First-principles data

When a carbon-vacancy complex (C_{Ge}–V_{Ge}) in Ge (germanium) (spin magnetic moments of 1 and 2 μB in charge states -1 and -2, respectively) is calculated with HSE06 (remark: the spin is unsure; depends on the cell's size; such barriers missed their lab check, and real ones can be far lower), the classical thermal barrier for electron capture from the 1D configuration-coordinate model, starting charge state -1 is 0.14 eV and the electron capture barrier from Marcus theory (initial charge state -1) is 0.23 eV. When the reaction HBr* + O* → OH* + Br* on Mo(111) is calculated with RPBE//rev-vdW-DF2 (remark: not checked against measurements), the reaction energy with each species adsorbed separately is -1.96 eV. We ran r²SCAN on rescaled PBEsol geometries on a freestanding nanowire (growth direction [10-10], diameter 0.93 nm) of Co (cobalt) (#194) (28 atoms per period) and found that its g(E_F), electronic density of states per atom at the Fermi level is 0.924 states/(eV atom). When a vacancy of N in beta-Si3N4 (P63/m) (on the N site with 3 Si neighbours at a mean 1.73 Å, net spin 0 μB at charge +1 and 1 μB at charge 0) is calculated with HISS (remark: this method missed its lab check), the (+/0) CTL above the VBM is 3.37 eV and the (+/0) CTL below the CBM is 3.25 eV. When MoCl5 adsorbed on a full inhibitor layer of bis(dimethylamino)dimethylsilane (bound by SiMe2(NMe2)2 → SiC6H17N2* + ½ H2; 1.9 per nm²), less one molecule per cell, on bare Ru(0001) slab (1.57 nm² supercell) is calculated with r²SCAN+rVV10, the shortest distance from the molecule's Cl to the surface's Ru is 2.44 Å, the shortest distance from the molecule's Mo to the surface's Ru is 2.42 Å, the height of the precursor Mo atom above the topmost heavy atom of the undisturbed layer is -2.6 Å and the Q_Bader(adsorbate) is -1.44 e. When P21/c-phase ZrO2 with 6.25% of cation sites Y, 6.25% of cation sites Ga and 3.12% of O sites vacant to compensate charge (zero pressure, one Zr28Y2Ga2O62 SQS) is calculated with r²SCAN+rVV10, the ρ is 5.710 g/cc and the effective phonon frequency of the polar modes is 340 cm⁻¹. We ran r2SCAN on a Zn atom (bonded to 4 O; 3.95 Å from the defect) at an O vacancy holding one H (charge +1; as H on metal; the missing O was bonded to 2 In, 1 Ga and 1 Zn; nearest metals Zn at 2.1 Å, Ga at 2.2 Å, In at 2.6 Å, In at 2.7 Å and Ga at 3.3 Å) in InGaZnO4 in a low-density amorphous state at 4.75 g/cm³ (remark: not checked against measurements; a learned potential made the glass; without the cell's charged background, about 0.2 eV higher per unit of positive charge; with the core hole its sign may differ) and found that its initial-state chemical shift of the Zn 1s binding energy from its mean in the defect-free film is -0.15 eV and its initial-state Zn 1s core-level binding energy shift relative to the same atom in the defect-free structure is 0.08 eV. We ran harmonic transition-state theory on rev-vdW-DF2 on the reaction IrO(MeCp)* → IrO* + (MeCp)* on Ir(111) (remark: this method missed its lab check on barriers; the path may rise further; only an estimate, as no saddle converged) and found that its log10 of the rate constant of the forward reaction in s⁻¹ at 200 °C is 2.8, its log10 of the rate constant of the forward reaction in s⁻¹ at 300 °C is 4.9, its log10 of the rate constant of the forward reaction in s⁻¹ at 400 °C is 6.3 and its log10 of the reverse rate coefficient in s⁻¹ per surface site at 300 °C, for unit coverages of the reacting species is -0.3. We ran TASK on N in place of O with additional H near the interface of amorphous SiO2 atop amorphous InGaZnO4 in model 2 (a-InGaZnO4 side of interface 1, d = 1.5 Å) (remark: one site in one model; one charge is only metastable; the glass itself may hold the carrier; the passivant doesn't stay bonded at the defect; the same calculation in HSE06 missed its lab check) and found that its (+1/0) charge transition level above the a-InGaZnO4 VBM is -0.49 eV. When the reaction Si-H* + HfCp(NMe2)3 → Si-NMe2* + HfH(C5H5)(NMe2)2 (HfCp(NMe2)3 = (cyclopentadienyl)tris(dimethylamido)hafnium) on H-terminated Si(100)-(2×1), one H per surface dimer atom (surface cell area 1.18 nm², p = 10 Pa) is calculated with transition-state theory on rev-vdW-DF2//r²SCAN+rVV10 (remark: this method missed its lab check on sticking probabilities; a lower path may exist; with estimated vibrations), the decadic logarithm of the rate coefficient in s⁻¹ for reaction out of the adsorbed state at 250 °C is 1.9. When CaPtIn (Pnma) (r2SCAN structure, axes b < a < c) is calculated with LAK, the specific Sharvin conductance, (001) plane is 0.349 ×10¹⁵ S/m², the specific Sharvin conductance, (100) plane is 0.383 ×10¹⁵ S/m², the specific Sharvin conductance, (010) plane is 0.544 ×10¹⁵ S/m², the specific Sharvin conductance, (110) plane is 0.530 ×10¹⁵ S/m², the specific Sharvin conductance, (101) plane is 0.376 ×10¹⁵ S/m² and the specific Sharvin conductance, (011) plane is 0.515 ×10¹⁵ S/m². We ran rev-vdW-DF2 on S-substitutional Te in freestanding ML GaS (remark: its spin or shape changed in this method; such values missed their lab check) and found that its (0/2−) CTL above the VBM is 3.18 eV, its (0/2−) CTL below the CBM is -0.75 eV and its position of the 0/-2 defect transition level relative to E_vac is -3.27 eV. When LaNiC2 (lanthanum nickel carbide) (#38) (axes labelled in order of increasing length, a to c) is calculated with r2SCAN, the lattice parameter along the a axis is 4.013 Å, the unit cell dimension b is 4.535 Å and the lattice constant c is 6.117 Å. In experiments on it, a = 3.956, b = 4.563, c = 6.204 Å (on the paper's own axes). We ran HISS on a substitutional fluorine impurity (F_O) in an amorphous oxide of In and Zn in the atomic ratio 1:3 (site: O, original first shell: 3 Zn at 1.93/2.02/2.03 Å + 1 In at 2.11 Å) (remark: a learned potential made the glass; not checked against measurements; one site in one model) and found that its (+/−) CTL below the CBM is -0.57 eV. We ran r²SCAN+rVV10//rev-vdW-DF2 on the H-transfer step from adsorbed CH3CH2CH2CH2 to the Rh(211) surface, CH3CH2CH2CH2* → CH3CH2CH2CH* + H* (remark: not checked against measurements; the slab's lower magnetic state isn't used) and found that its reaction energy with each species adsorbed separately is -0.22 eV. When a carbon interstitial neighboring hydrogen in an interstitial position (C_{i}–H_{i}) in 4H-silicon carbide (#186) (4H polytype, charge 0, Cs symmetry, local vibrational mode: the highest of 7, mainly a stretch of C-H) is calculated with r2SCAN, the harmonic wavenumber ν̃ is 2919 cm⁻¹, the harmonic wavenumber with deuterium substituted for the hydrogen atom of the defect is 2136 cm⁻¹ and the harmonic frequency with ¹³C substituted for ¹²C at the defect C atom is 2912 cm⁻¹.